Relaxed structures from a DFT study of cubic SrTiO3 (Pm-3m) with Nb on 12.5% of the Ti sites (2.1×10²¹ cm⁻³); periodic array of neutral dopants, at the undoped r2SCAN lattice

They can include metastable forms, forms that only their symmetry keeps from distorting, and reference structures, such as a clean host or a free molecule. Many lattices were held, and may come from another functional.

A doped cell (NbSr8Ti7O24, net moment 0.6 μB), relaxed in r2SCAN on the undoped crystal's lattice:
{"group": "Pm-3m", "cell": {"a": 7.813}, "sites": [["Nb", "1a", 0, 0, 0], ["O", "6e", 0, 0, 0.2511], ["O", "6f", 0.2506, 0.5, 0.5], ["O", "12h", 0, 0.2499, 0.5], ["Sr", "8g", 0.2537, 0.2537, 0.2537], ["Ti", "1b", 0.5, 0.5, 0.5], ["Ti", "3c", 0, 0.5, 0.5], ["Ti", "3d", 0, 0, 0.5]]}
